Calculated properties

gallium tantalate(1 0 0) (Pna2$_1$), thickness t = 8.4 Å by HSE12 => calculated band gap 4.67 eV; vs measured: bulk GaTaO4 (P2/c): band gap 4.61 eV (powder, diffuse reflectance)
PtPd$_2$Au(11$\bar{2}$0) (C2/m), thickness t = 8.3 Å by HSE06 => calculated band gap 0.00 eV
ScVB$_4$ (P6/mmm) by PET-OMAD-S (machine-learned potential) => formation energy -0.87 eV/atom
marcasite-type NiSe2 (Pnnm), (001) surface, 3.6 Å film by r2SCAN => work function 4.85 eV
Ba$_4$Te$_3$SeS$_4$ (Cm) by r²SCAN+D3(BJ) => volume 32.6 Å³/atom
γ2-Mn$_5$Al$_8$, substitutional Ta on the Mn site (Ta$_{\mathrm{Mn}}$) (next to 7 Al and 5 Mn), 1/10 substitution by PBEsol (remark: doubtful) => substitution energy 0.62 eV
normal spinel nickel aluminate, substitutional Zn on the Al site (Zn$_{\mathrm{Al}}$), 1/16 substitution by r2SCAN => lattice constant a 8.094 Å, mean distance from the doped site to its 6 nearest neighbours 2.093 Å
Ga$_8$As$_5$N$_3$ (I4/mmm) by SCAN+rVV10 => density of states within about 0.4 eV of the Fermi level 0.381 states/eV per atom
Sn2S3, sheet by r²SCAN+D3(BJ) => electron affinity 4.58 eV
TiTa$_2$Ge$_6$(0 0 1) (C222), thickness t = 20.2 Å by SOGGA => density of states within about 0.2 eV of the Fermi level 0.567 states/eV per atom
WTi$_2$SiC$_4$ (Pm), neutral missing W atom (V$_{\mathrm{W}}$) (site 2 of 2), periodic cell with 32 atoms by HISS => density of states within about 0.4 eV of the Fermi level 0.202 states/eV per atom
Ti$_3$PN(1 1 0) (Cmcm), thickness t = 6.0 Å by PBEsol => surface energy 2.56 J/m2
Ag3Rh3Co6Al4 (Cm) by HSE06 (remark: doubtful: it includes the strain energy of another functional's geometry) => energy of mixing from Rh3Co3Al2 and Ag3Co3Al2 in the Pm structure 58.23 meV/atom
potassium pentaselenide (C2/m) by TM (remark: doubtful: it includes the strain energy of another functional's geometry) => formation energy -0.62 eV/atom
Cs$_2$CdGeS$_4$ (I$\bar{4}$) by PBEsol => hole mass (harmonic mean over directions) 1.604 m_e
YPt$_2$Al (R$\bar{3}$m), neutral Al antisite on the Pt site (Al$_{\mathrm{Pt}}$), 32-atom host supercell, chemical potentials taken from the elemental phases by r2SCAN (remark: doubtful: the cell, or its vacuum, may be too small for this result) => formation energy 1.11 eV